DFT results

Task: estimate the DFT (r2SCAN) result for tricalcium divanadate (Ca3V2O8) [C2/m] (remark: has imaginary modes; without LO-TO splitting).
Answer: highest zone-center phonon frequency 932 cm-1

Q: What does DFT (r2SCAN) give for Bi2 Mg1 Ni2 Ti1 [I-42d] (remark: without LO-TO splitting)?
A: The highest zone-center phonon frequency is 249 cm-1.

Task: estimate the DFT (r2SCAN) result for Gd2 Ge1 O5 [C2/c] (remark: without LO-TO splitting).
Answer: highest zone-center phonon frequency 809 cm-1

Q: What does DFT (r2SCAN) give for B6 Fe21 Mn2 [Fm-3m] (remark: without LO-TO splitting)?
A: The highest zone-center phonon frequency is 603 cm-1.

Q: What does DFT (r2SCAN) give for calcium hexafluoroarsenate (Ca(AsF6)2) [I-42d] (remark: without LO-TO splitting)?
A: The highest zone-center phonon frequency is 761 cm-1.

Task: estimate the r²SCAN+rVV10 result for rubidium cadmium tribromide (RbCdBr3) [Pnma] (remark: without LO-TO splitting).
Answer: highest zone-center phonon frequency 180 cm-1

Task: estimate the r²SCAN+rVV10 result for ordered WTe0.5Se1.5 [P3m1] (remark: without LO-TO splitting).
Answer: highest zone-center phonon frequency 303 cm-1

Q: What does DFT (r2SCAN) give for Ba4 Ir3 O12 Ta1 [R-3m] (remark: without LO-TO splitting)?
A: The highest zone-center phonon frequency is 825 cm-1.

Task: estimate the r²SCAN+U result for Cl6 Cs2 Na1 U1 [Fm-3m] (remark: has imaginary modes; without LO-TO splitting).
Answer: highest zone-center phonon frequency 279 cm-1

Q: What does r²SCAN+U give for Ni1 O6 Ru1 Te1 [P-31c] (remark: has imaginary modes; without LO-TO splitting)?
A: The highest zone-center phonon frequency is 697 cm-1.

Task: estimate the DFT (r2SCAN) result for ZnSbF7 [Imma] (remark: without LO-TO splitting).
Answer: highest zone-center phonon frequency 710 cm-1

Q: What does r²SCAN+rVV10 give for Cl4 Cs1 Rb2 Tl1 [P2/m] (remark: without LO-TO splitting)?
A: The highest zone-center phonon frequency is 157 cm-1.

Task: estimate the r²SCAN+rVV10 result for Pd(OAc)2 (PdH6C4O4) [P2_1/m] (remark: has imaginary modes; without LO-TO splitting).
Answer: highest zone-center phonon frequency 3181 cm-1

Task: estimate the DFT (r2SCAN) result for Cu3 Sb4 Tb3 [I-43d] (remark: without LO-TO splitting).
Answer: highest zone-center phonon frequency 205 cm-1

Task: estimate the PBEsol+U result for Ca2 Ir1 O4 [Pbca] (remark: without LO-TO splitting).
Answer: highest zone-center phonon frequency 676 cm-1

Task: estimate the DFT (r2SCAN) result for β-RbCuC2 (remark: without LO-TO splitting).
Answer: highest zone-center phonon frequency 1986 cm-1
Experimentally, RbCuC2 (P42/mmc) has a highest zone-centre phonon of 1949 cm⁻¹ (powder, FT-Raman).

Q: What does r²SCAN+rVV10 give for ordered Zr0.75Ti0.25S2 [R-3m] (remark: without LO-TO splitting)?
A: The highest zone-center phonon frequency is 338 cm-1.

Q: What does DFT (r2SCAN) give for Mg1 Na2 O4 Si1 [Pc] (remark: without LO-TO splitting)?
A: The highest zone-center phonon frequency is 952 cm-1.

Q: What does DFT (r2SCAN) give for KSb(PO4)2 [R-3] (remark: without LO-TO splitting)?
A: The highest zone-center phonon frequency is 1287 cm-1.

Q: What does DFT (r2SCAN) give for As2 La1 Li3 [P-3m1] (remark: without LO-TO splitting)?
A: The highest zone-center phonon frequency is 410 cm-1.

Q: What does DFT (r2SCAN) give for Ca1 Ga3 O7 Y1 [Cmm2] (remark: has imaginary modes; without LO-TO splitting)?
A: The highest zone-center phonon frequency is 807 cm-1.

Task: estimate the DFT (r2SCAN) result for Pb2O(SO4) [C2/m] (remark: without LO-TO splitting).
Answer: highest zone-center phonon frequency 1091 cm-1

Q: What does r²SCAN+rVV10 give for PtSnF6 [C2/m] (remark: without LO-TO splitting)?
A: The highest zone-center phonon frequency is 672 cm-1.

Task: estimate the r²SCAN+U result for Ag1 Cr1 F6 [P-1] (remark: without LO-TO splitting).
Answer: highest zone-center phonon frequency 640 cm-1